Calculated properties

When the (011) surface of BaY2NiO5 (space group Immm) is calculated with r2SCAN+U, the surface energy is 1.16 J/m².
We ran Boltzmann equation in r2SCAN, with Te's mass set to 32 on Cu₂SiTe₃ (space group Cc, no. 9) (temperature: 300, mass of: Te, mass: 32.0) and found that its mean lattice thermal conductivity at 300 K by the Boltzmann equation in r2SCAN, with one element's mass changed is 6.37 W/(m K), its lattice thermal conductivity in its best direction at 300 K by the Boltzmann equation in r2SCAN, with one element's mass changed is 6.68 W/(m K), its lattice thermal conductivity in its worst direction at 300 K by the Boltzmann equation in r2SCAN, with one element's mass changed is 6.17 W/(m K), its ratio of the best direction's lattice thermal conductivity to the worst's at 300 K by the Boltzmann equation in r2SCAN, with one element's mass changed is 1.08, its mean lattice thermal conductivity with one isotope of each element at 300 K by the Boltzmann equation in r2SCAN, with one element's mass changed is 6.41 W/(m K) and its mean width of the phonons, as a share of their frequency, at 300 K by the Boltzmann equation in r2SCAN, with one element's mass changed is 2.30 %.
We ran r2SCAN on Ga₂O₃ (space group Pbcn, no. 60) and found that its volume is 9.4 Å³ per atom. In experiments on Ga2O3 (C2/m), the volume is 10.44 Å³/atom (273 K, diffraction).
When Ni₂La₃B₂N₃ (space group I4/mmm, no. 139) is calculated with PBEsol, the logarithmic mean energy of the phonons that couple is 27.4 meV, the London penetration depth without defects is 56 nm, the coherence length without defects is 462 nm, the spread of the superconducting gap over the Fermi surface is 90 % and the product of λ and the phonons' mean square energy is 647 meV².
We ran r2SCAN on CuCa₂O₃ (space group Immm, no. 71) and found that its volume is 12.4 Å³ per atom. Experiment gives CuCa2O3 (Immm) a volume of 12.56 Å³/atom (diffraction).
When tetragonal Cu₂S (temperature: 600, bands: hse06, carriers: electrons, doping: 19) is calculated with strained cells' stresses (r2SCAN), the longitudinal modulus, as AMSET was given it is 146 GPa.
When Al2BiAs (space group I-42d) is calculated with r2SCAN+rVV10, the bulk modulus is 60 GPa.
We ran r2SCANh on Sr2Ti3O8 (space group Cmm2) and found that its volume is 11.8 Å³ per atom.
We ran HSE06 on Ba6AgO2 (space group C2/m) and found that its magnetic moment is 0.00 μB per atom.
We ran r2SCAN on Sb₂O₉S₂ (space group P4₁2₁2, no. 92) and found that its volume is 14.8 Å³ per atom. Experiment gives it a volume of 14.23 Å³/atom (diffraction).
When Y3InN2 (space group P63/mmc) is calculated with HSE06, the free path beyond which half of the heat is carried at 300 K by the Boltzmann equation in HSE06 is 17.0 nm and the share of the heat-carrying phonons' scattering that is by four-phonon collisions at 300 K by the Boltzmann equation in HSE06 is 6.6 %.
When Cu2CoO3 (space group Pmmn) is calculated with harmonic phonons (r2SCAN, with PBEsol+U's Born charges), the zero-point energy by r2SCAN is 55.7 meV per atom, the top of the phonon spectrum by r2SCAN is 582 cm⁻¹, the lowest phonon among the waves that double the cell (negative if imaginary) by r2SCAN is 39 cm⁻¹, the ratio of the lowest phonon gap's upper edge to its lower (1 if there is no gap) by r2SCAN is 1 and the harmonic heat capacity per volume at 298 K by r2SCAN is 3.386 MJ/(m³·K).
When Pt₈ScP₂ (space group C2/m, no. 12) is calculated with r2SCAN, the bulk modulus is 184 GPa.
When Mg2CdSe3 (space group Cc) (element: Cd) is calculated with r2SCAN+rVV10, harmonic, the root-mean-square displacement of Cd along one axis at 298 K by r2SCAN is 0.144 Å.
We ran r2SCAN on VAl₂O₅ (space group Cmcm, no. 63) (remark: the magnetic order is undecided) and found that its magnetic moment is 0.12 μB per atom.
When Cu2ZnSiSe4 (space group Pmn21) is calculated with MPB, on r2SCAN with the gap of HSE06, the least pitch of two waveguides at 1550 nm is 1394 nm.
When SbTeSe₄ (space group P1̄, no. 2) is calculated with r2SCAN+rVV10, the volume is 32.5 Å³ per atom.
When Al₃Zr₃C₅ (space group P6₃/mmc, no. 194) is calculated with r2SCAN, the density is 5.13 g/cm³, the energy above competing phases is -3 meV/atom, the cohesive energy is 6.68 eV/atom and the states at Fermi level is 0.08 per eV per atom. In experiments on it, the density is 5.02 g/cm³ (ceramic).
When layered NbLiO₂ (temperature: 300) is calculated with PBEsol, the lattice thermal conductivity in its best direction at 300 K by the Boltzmann equation in PBEsol is 29.57 W/(m K), the mean lattice thermal conductivity with one isotope of each element at 300 K by the Boltzmann equation in PBEsol is 21.72 W/(m K), the share of the heat-carrying phonons' scattering that is by four-phonon collisions at 300 K by the Boltzmann equation in PBEsol is 14.9 %, the free path beyond which half of the heat is carried at 300 K by the Boltzmann equation in PBEsol is 23.3 nm, the lattice thermal conductivity along a at 300 K by the Boltzmann equation in PBEsol is 29.57 W/(m K) and the lattice thermal conductivity along b at 300 K by the Boltzmann equation in PBEsol is 29.57 W/(m K).
We ran r2SCAN on the (131) surface plane of Cr₂V₃B₆ (space group Cmmm, no. 65) (NSP calculation) and found that its work function is 4.82 eV.
When ScCuSrS₃ (space group Cmcm, no. 63) is calculated with HSE06, the lattice thermal conductivity in its best direction at 300 K by the Boltzmann equation in HSE06 is 3.86 W/(m K).
When Rh2ZrSi (space group Pnma) is calculated with r2SCAN, for the best-conducting or the mean polarisation (remark: above a zero of ε1 at 0.57 eV that is too damped to count), the energy of the lowest plasmon for the best-conducting or the mean polarisation is 19.87 eV.
When Y3Au3Sb4 (space group I-43d) (temperature: 300, mass of: Au, mass: 63.5) is calculated with Boltzmann equation in r2SCAN, with Au's mass set to 63.5, the share of the lattice thermal conductivity that is tunnelling between modes at 300 K by the Boltzmann equation in r2SCAN, with one element's mass changed is 11.67 %, the share of the heat-carrying phonons' scattering that is by four-phonon collisions at 300 K by the Boltzmann equation in r2SCAN, with one element's mass changed is 5.8 %, the free path beyond which half of the heat is carried at 300 K by the Boltzmann equation in r2SCAN, with one element's mass changed is 29.4 nm, the lattice thermal conductivity along a at 300 K by the Boltzmann equation in r2SCAN, with one element's mass changed is 1.87 W/(m K), the lattice thermal conductivity along b at 300 K by the Boltzmann equation in r2SCAN, with one element's mass changed is 1.87 W/(m K) and the lattice thermal conductivity along c at 300 K by the Boltzmann equation in r2SCAN, with one element's mass changed is 1.87 W/(m K).
We ran r2SCAN on the (061) surface plane of MoNbB (space group Cmcm, no. 63) and found that its work function is 4.48 eV.